Computed values

Crystal & Symmetry & Case & Theory & Remark & Volume per atom [Å3/atom] & measured \\
\hline
monoclinic LiH2I & #11 & (001) biaxial strain, ε = +0.75% & r2SCAN+D3(BJ) & - & 19.1 & - \\
hexagonal W2MoSe6 (tungsten molybdenum selenide) & #187 & (0001) biaxial strain, ε = -1.5% & r2SCAN+D3(BJ) & - & 20.6 & - \\
Tl6WO12 & R-3 & - & PBEsol & - & 13.6 & - \\
cubic Pt7Pb intermetallic & #225 & - & SevenNet-0 (machine-learned potential) & - & 16.6 & - \\
tetragonal PbZn4Se2Te3 & #119 & - & r2SCAN & - & 29.1 & - \\
triclinic C14H6Br2O2 & #2 & at p = 8 GPa & HSE06+D3(BJ) & doubtful: the cell isn't fully relaxed & 9.0 & C14H6Br2O2 (P-1) at ambient pressure: volume = 11.91 Å³/atom (100 K, diffraction) \\
tetragonal ScPt2Cd intermetallic & #123 & - & LDA & - & 16.4 & - \\
Ca3AsClBr2 & P4/mmm & - & r2SCAN & - & 28.9 & - \\
Pb2Te3 & C2/c & - & PBEsol & - & 33.0 & - \\
rhombohedral Mn2HgC (manganese mercury carbide) & #166 & moments aligned in the same direction & PBEsol & - & 12.2 & - \\
rhombohedral Cr2Co2C (chromium cobalt carbide) & #166 & - & MACE-MPA-0 (machine-learned potential) & - & 10.2 & - \\
tetragonal Ti4O5 (titanium oxide) & #87 & (100) biaxial strain, ε = -1% & GFN1-xTB (tight binding) & - & 10.0 & - \\
monoclinic Sr2CaGa2As4 (strontium calcium gallium arsenide) & #12 & - & PET-MAD-S 1.6 (machine-learned potential) & - & 25.3 & - \\
tetragonal TaVP2O10 & #99 & - & N12 & - & 11.6 & - \\
rhombohedral YFe3 intermetallic & #166 & - & SevenNet-l3i5 (machine-learned potential) & - & 15.4 & - \\
cubic Rh & #225 & (110) biaxial strain, ε = +1% & TPSS & - & 13.9 & unstrained Rh (Fm-3m): volume = 13.75 Å³/atom (diffraction) \\
trigonal Zr3PtS6Se2 & #156 & - & rev-vdW-DF2 & - & 22.6 & - \\
monoclinic Y2Pt2Ga3 intermetallic & #12 & - & GAM & - & 19.5 & - \\
monoclinic CoTa2Ge2 (cobalt tantalum germanide) & #12 & - & MACE-MPA-0 (machine-learned potential) & - & 15.1 & - \\
orthorhombic AgCNSe & #58 & - & PBEsol & - & 21.8 & - \\
CaAgAs & P-62m & - & SevenNet-l3i5 (machine-learned potential) & - & 21.9 & volume = 21.32 Å³/atom (diffraction) \\
corundum-type Mg4Ta2O9 & - & ordering with P-3c1 symmetry, 50% of pairs unlike & SevenNet-l3i5 (machine-learned potential) & - & 11.1 & Mg4Ta2O9 (P-3c1): volume = 10.82 Å³/atom (diffraction) \\
tetragonal SrMg2Hg2 intermetallic & #139 & (100) biaxial strain, ε = +0.8% & HSE06 & - & 27.2 & - \\
trigonal LaAu2CdGa2 intermetallic & #164 & under uniaxial strain of -1.5% in the [0001] direction & r2SCAN & - & 21.0 & - \\
tetragonal YPt2Ge2 (yttrium platinum germanide) & #129 & - & CHGNet 0.3.0 (machine-learned potential) & - & 18.9 & - \\
hexagonal Ti2PtAl3 intermetallic & #194 & (0001) biaxial strain, ε = +2% & PBEsol & - & 15.8 & - \\
tetragonal CdHgBe2S4 (cadmium mercury beryllium sulfide) & #121 & - & r2SCAN & - & 19.5 & - \\
orthorhombic Na3BrI2 & #44 & - & PET-OMat-S (machine-learned potential) & - & 42.5 & - \\
monoclinic W2MoCo2Ni7 intermetallic & #12 & - & PBEsol & - & 11.4 & - \\
trigonal ZrTa2Se4Te2 & #156 & - & rev-vdW-DF2 & - & 24.3 & - \\
Sc3Ni & Cmcm & - & PBEsol & - & 19.9 & - \\
Y6PdIn2 & P-62m & - & r2SCAN & - & 28.3 & - \\